Within r²SCAN with spin-orbit coupling, Ag2In2Te3S [C2] is found to have a split-off energy Δ<sub>0</sub> at the VBM in r²SCAN of 0.483 eV, a spin splitting at the top of the valence band with the r2SCAN meta-GGA of 8 meV, a linear-in-k spin-splitting parameter of the valence band edge from r²SCAN of 0.51 eV Å, a relative weight of the Rashba component in the r2SCAN valence-band-edge spin texture of 75 % and a r2SCAN share of the spin texture along one axis near the VBM of 71 %.

Sr<sub>23</sub>BeHf<sub>4</sub>O<sub>32</sub> [Cm] was studied in DFT (PBEsol), where its rigidity modulus equals 53 GPa and its E-modulus equals 133 GPa.

the CdGa<sub>2</sub>SiN<sub>4</sub>(110) surface [I-42m] was studied in DFT (r2SCAN), where its γ<sub>surf</sub> equals 1.92 J m⁻².

Within DFT (PBEsol), the LiMgPdSb(100) surface [F-43m] is found to have a γ<sub>surf</sub> of 0.73 J m⁻².

lithium iodide [P6<sub>3</sub>mc] was studied in hybrid DFT (HSE06), where its calculated E<sub>gap</sub> equals 5.48 eV. In experiments on LiI (P63mc), the optical gap is 6.12 eV (film, exciton spectrum).

Within DFT (r2SCAN), the (211) surface of Ga2AsSe [P4/mmm] is found to have a vacuum work function of 4.87 eV.

Within DFT (r2SCAN), Ca2Zn5Si [Cmcm] is found to have a calculated E<sub>gap</sub> of 0.00 eV.

Within DFT (r2SCAN), pyrochlore Gd<sub>2</sub>Mn<sub>2</sub>O<sub>7</sub> is found to have a heat of formation of -2.87 eV atom⁻¹.

Within DFT (r2SCAN), Cr<sub>2</sub>Mn<sub>3</sub>Ga [P-3m1] is found to have a rigidity modulus of 66 GPa and an E-modulus of 159 GPa.

the (103) HoNi₂Al₅ surface [Immm] (no spin) was studied in DFT (r2SCAN), where its γ<sub>surf</sub> equals 1.43 J m⁻².

Within DFT (r2SCAN), the (03-1) surface of Co2Ni13 [P-1] is found to have a vacuum work function of 4.92 eV.

Within r²SCAN+rVV10, Li<sub>2</sub>PdSn [Fm-3m] is found to have a calculated E<sub>gap</sub> of 0.00 eV.